{"compound": "ordered Mg0.5Zn0.5O", "space_group": "Pmn21", "system": "-0.8% strain applied along the [001] axis", "method": "PET-MAD-S 1.6 (machine-learned potential)", "remark": "without LO-TO splitting", "highest optical phonon frequency at Γ [1/cm]": 629}
{"compound": "MgI2", "system": "sheet, +1.6% uniaxial strain in its plane, at right angles to a shortest lattice vector", "method": "vdW-DF-cx", "energy difference ΔE with respect to the unstrained lattice [meV per atom]": 1.268, "σ2D (uniaxial, tensile positive) [N/m]": 0.489}
{"compound": "Na4IrO4", "space_group": "I4/m", "method": "LAK", "density of states N(E) averaged over approximately EF ± 0.2 eV [states/eV per atom]": 0.578, "spin polarization near the Fermi level [%]": -0.12, "largest atomic spin magnetic moment [μB]": 0.850}
{"compound": "Cr2F3Cl3", "system": "2D sheet, εyy = +2.4%, other strain components zero, y in-plane and ⊥ shortest lattice vector", "method": "MACE-MPA-0 (machine-learned potential)", "energy difference ΔE with respect to the unstrained lattice [meV per atom]": 3.343, "σ2D (uniaxial, tensile positive) [N/m]": 1.185}
{"compound": "NaSbBr2Cl2", "space_group": "Pm", "method": "vdW-DF-cx", "computed minimum vertical band gap [eV]": 2.150}
{"compound": "B20 CoSi", "space_group": "P213", "system": "-1.5% biaxial strain in the (001) plane", "method": "DFT-PBEsol", "theoretical density [g/cm³]": 6.973, "mean distance to the closest neighbouring atom [Å]": 2.284, "shortest bond length from Si to its first coordination sphere [Å]": 2.284, "maximum first-shell Si–neighbour separation r_max [Å]": 2.724, "out-of-plane strain normal to (001) [%]": 1.246, "experiment": "unstrained CoSi (P213): density = 6.58 g/cm³"}
{"compound": "Pb5Si6", "space_group": "C2/c", "system": "at 6 GPa", "method": "DFT-PBE", "density of states N(E) averaged over approximately EF ± 0.4 eV [states/eV per atom]": 0.435}
{"compound": "Al8As7Sb", "space_group": "Pm", "system": "+2.4% uniaxial strain along [010]", "method": "DFT-PBEsol", "electron band mass [m0]": 0.29}
{"compound": "lead zirconate titanate 50/50", "space_group": "I4/m", "system": "biaxially strained by +2% in the (110) plane, cell otherwise fixed", "method": "PET-OMat-S (machine-learned potential)", "energy difference ΔE with respect to the unstrained lattice [meV per atom]": 12.13, "mean in-plane stress σ∥ (positive = tensile) [GPa]": 6.804}
{"compound": "PdNiSi", "space_group": "P-62m", "method": "rVV10", "density of states N(E) averaged over approximately EF ± 0.2 eV [states/eV per atom]": 0.244}
{"compound": "ordered Hf0.25Zr0.75Si", "space_group": "Pm", "method": "DFT-PBEsol", "density of states N(E) averaged over approximately EF ± 0.2 eV [states/eV per atom]": 0.258}
{"compound": "elemental tin", "space_group": "Pm-3m", "method": "DFT (LDA)", "atomic volume [Å3/atom]": 27, "experiment": "Sn (I41/amd): volume = 27.05 Å³/atom (diffraction)"}